Calculated properties

Calculations on sodium metagallate (space group No. 166) (in the unit cell of AgGaO<sub>2</sub>) with DFT-r2SCAN (remark: doubtful) yield a hole mass (harmonic mean over directions) of 1.267 m_e.

With LDA (VWN), we obtain for Nb<sub>7</sub>Ta<sub>4</sub> (space group No. 2) a density of states within about 0.4 eV of the Fermi level of 1.433 states/eV per atom.

With DFT-r2SCAN, we obtain for SnAu<sub>4</sub>Ag (space group No. 216) (remark: without LO-TO splitting) a highest zone-center phonon frequency of 216 cm-1.

With DFT-PBEsol, we obtain for Zn<sub>3</sub>Ni<sub>2</sub>CoIr<sub>3</sub>Y<sub>6</sub> (space group No. 44) (-2.25% uniaxial deformation along [001]) a volume of 18 Å³/atom.

Calculations on Tl<sub>3</sub>KI<sub>4</sub> (space group No. 65) with DFT-PBEsol yield a shear modulus (Hill average) of 6.73 GPa, a Young's modulus (Hill average) of 17.77 GPa, a Poisson's ratio (Hill average) of 0.320, a longitudinal speed of sound in a polycrystal of 2.090 km/s and a transverse speed of sound in a polycrystal of 1.076 km/s.

With DFT-HSE06, we obtain for MgGe<sub>2</sub>Sn<sub>2</sub>O<sub>5</sub> (space group No. 8) (remark: doubtful: the cell's symmetry or starting geometry may have kept it from a lower structure) a hole mass (harmonic mean over directions) of 1.413 m_e.

With DFT (LDA), we obtain for Pt3Al (space group Pm-3m) (+1.6% biaxial strain in the (110) plane) a volume of 15 Å³/atom.

Calculations on CoRu<sub>7</sub> (space group No. 225) with DFT-r2SCAN yield a density of states within about 0.2 eV of the Fermi level of 1.019 states/eV per atom.

With DFT-PBEsol, we obtain for Na<sub>2</sub>CsAs (space group No. 225) a mean electron effective mass of 0.07 m_e.

With PET-OMat-S (machine-learned potential), we obtain for Ni<sub>6</sub>Pd<sub>2</sub>Pt (space group No. 12) a lowest optical phonon at the zone centre (negative if imaginary) of 110.0 cm⁻¹.

With rMS-RPBEl, we obtain for GaZn<sub>2</sub>Y<sub>3</sub> (space group No. 164) a density of states within about 0.2 eV of the Fermi level of 0.810 states/eV per atom.

Calculations on Sn2Cd2S3Se (space group P4/mmm) with DFT-HSE06 yield a density of states within about 0.2 eV of the Fermi level of 0.108 states/eV per atom.

With DFT-PBEsol, we obtain for SnRhTa<sub>4</sub> (space group No. 97) a formation energy of 0.0 eV/atom.

Calculations on zinc-blende vanadium(II) sulfide with DFT-PBEsol yield a volume of 19 Å³/atom. When VS (P63/mmc) is measured, the volume is 14.21 Å³/atom (diffraction).

With GW (G0W0 from HSE06), we obtain for CaSrPb<sub>2</sub>Te<sub>4</sub> (space group No. 10) a calculated smallest direct gap of 2.338 eV.

Calculations on Pd7Pb (space group Fm-3m) (at 2 GPa) with DFT-r2SCAN yield a volume of 16 Å³/atom.

With DFT (LDA), we obtain for Cd3MnTe4 (space group R3m) (spins alternating (0001) planes) a net magnetic moment of 0.0 μB/atom.

Calculations on SrGeCl6 (space group Fm-3m) with SCAN yield a mean electron effective mass of 0.51 m_e.

With MN12-SX, we obtain for Ga<sub>2</sub>Co<sub>2</sub>Yb (space group No. 139) (remark: 4f levels left out) a calculated band gap of 0.0 eV.

With DFT-HSE06, we obtain for CoIr<sub>2</sub>Nb (space group No. 38) a volume of 14 Å³/atom.

With DFT-PBEsol, we obtain for NiPt<sub>2</sub>Ti<sub>3</sub>Si<sub>3</sub> (space group No. 156) (-1% uniaxial deformation along [11-20]) (remark: doubtful) a mean electron effective mass of 1.93 m_e.

With EAM (force field), we obtain for Ti2CoPd (space group P4/mmm) a volume of 15 Å³/atom.

With DFT-PBEsol, we obtain for Pr2Zr2O5S2 (space group I4/mmm) (-1.5% biaxial strain in the (001) plane) a lattice constant a of 3.903 Å, a lattice constant c of 24.20 Å, a density of 5.479 g/cm³, a mean distance to the nearest neighbour of 2.263 Å, a shortest distance from O to its first shell of neighbours of 1.959 Å and a longest distance from O to its first shell of neighbours of 2.049 Å.

With LMBJ, we obtain for C<sub>28</sub>H<sub>22</sub>O<sub>2</sub>S<sub>4</sub> (space group No. 14) (at 3 GPa) a calculated band gap of 1.2 eV.